rutile SnO2 / LDA / V/N: 11.9 Å³/atom; vs experiment: volume = 11.91 Å³/atom (diffraction)
monoclinic PtAl3 in P2/m / LAK / V/N: 16.9 Å³/atom
cubic KI in Fm-3m, under uniaxial strain of -1.5% in the [110] direction / PBEsol+D3(BJ) / V/N: 39.8 Å³/atom; vs experiment: unstrained KI (Fm-3m): volume = 43.78 Å³/atom (diffraction)
trigonal ordered Cd0.5Zn0.5Se in P3m1, under uniaxial strain of +0.5% in the [0001] direction / PET-MAD-S 1.6 (machine-learned potential) / V/N: 25.8 Å³/atom
trigonal PbGe2Te3 in P-3m1 / PBEsol / V/N: 28.3 Å³/atom
TaNbCN in P4/mmm, +2.4% biaxial strain in the (100) plane / r2SCAN / V/N: 11.3 Å³/atom
Si2GeO6 in C222, +3% biaxial strain in the (001) plane / PBE / V/N: 15.2 Å³/atom
rhombohedral HfZr2Ti2N5 in R-3m, (0001)-plane biaxial strain: -1.6% / SevenNet-l3i5 (machine-learned potential) / V/N: 11.0 Å³/atom
orthorhombic Sc2Pt3Si2 in Pbam, (010)-plane biaxial strain: +2.25% / PBE / V/N: 16.8 Å³/atom; vs experiment: unstrained Sc2Pt3Si2 (Pbam): volume = 15.87 Å³/atom (298 K, diffraction)
trigonal CdSiN2 in P3m1, 3 GPa / PBE / V/N: 12.2 Å³/atom
orthorhombic ordered Hf0.25Zr0.75N in Cmmm / PET-OMat-S (machine-learned potential) / V/N: 12.0 Å³/atom
rhombohedral SrAl2TiO6 in R32 / PBEsol / V/N: 10.0 Å³/atom
orthorhombic WP / PBEsol / V/N: 14.3 Å³/atom; vs experiment: volume = 14.39 Å³/atom (diffraction)
Li2AuSn in F-43m, at 4.5 GPa / SCAN / V/N: 15.5 Å³/atom; vs experiment: Li2AuSn (F-43m) at ambient pressure: volume = 16.68 Å³/atom (diffraction)
rutile GeO2, (001)-plane biaxial strain: -2% / rigid-ion Morse (force field) / V/N: 9.2 Å³/atom; vs experiment: unstrained GeO2 (P42/mnm): volume = 9.20 Å³/atom (diffraction)
Ga2PAs in Pmn21, +2% biaxial strain in the (001) plane / LDA / V/N: 21.4 Å³/atom
hcp Co / r2SCAN / V/N: 10.6 Å³/atom; vs experiment: volume = 11.07 Å³/atom (diffraction)
Hf3SnO8 in P-4m2 / SevenNet-l3i5 (machine-learned potential) / V/N: 11.5 Å³/atom
rhombohedral Na2MnV3O8 in R3c / PBE+U / V/N: 12.0 Å³/atom
monoclinic ordered In0.75Ga0.25N in Cm, (100)-plane biaxial strain: -2.4% / GFN1-xTB (tight binding) / V/N: 15.6 Å³/atom
monoclinic PtNiGeSi in Pm, (100)-plane biaxial strain: +2% / PBEsol / V/N: 14.3 Å³/atom
beta-BiI in C2/m / PBE+D3(BJ) / V/N: 39.4 Å³/atom; vs experiment: volume = 39.78 Å³/atom (diffraction)
monoclinic Sn3SeTe2 in C2/m / PBEsol / V/N: 29.4 Å³/atom
trigonal ordered Si0.25Ge0.75 in P3m1, (0001)-plane biaxial strain: +1.5% / PBEsol / V/N: 22.7 Å³/atom
4H-SiC in P63mc, (0001)-plane biaxial strain: +0.5% / LDA / V/N: 10.2 Å³/atom; vs experiment: unstrained SiC (R3m): volume = 10.34 Å³/atom (diffraction)
monoclinic TiPtTe4 in P2/m / rev-vdW-DF2 / V/N: 26.6 Å³/atom
triclinic ordered InSe0.25S0.75 in P1, (001)-plane biaxial strain: +1.5% / r2SCAN+D3(BJ) / V/N: 25.2 Å³/atom
rhombohedral Li3BiS3 in R3c, 15 GPa / r2SCAN / V/N: 15.0 Å³/atom
FeCoNi2 in Pmm2, -0.5% uniaxial strain along [001] / optB86b-vdW / V/N: 10.8 Å³/atom
trigonal WSSe in P-3m1, (0001)-plane biaxial strain: +2% / GFN1-xTB (tight binding) / V/N: 18.5 Å³/atom
orthorhombic BaCaTi2O6 in Amm2, (001)-plane biaxial strain: -1.5% / rigid-ion Morse (force field) (remark: doubtful) / V/N: 11.9 Å³/atom
CsCl-type TiRu / LDA / V/N: 13.9 Å³/atom; vs experiment: volume = 14.47 Å³/atom (diffraction)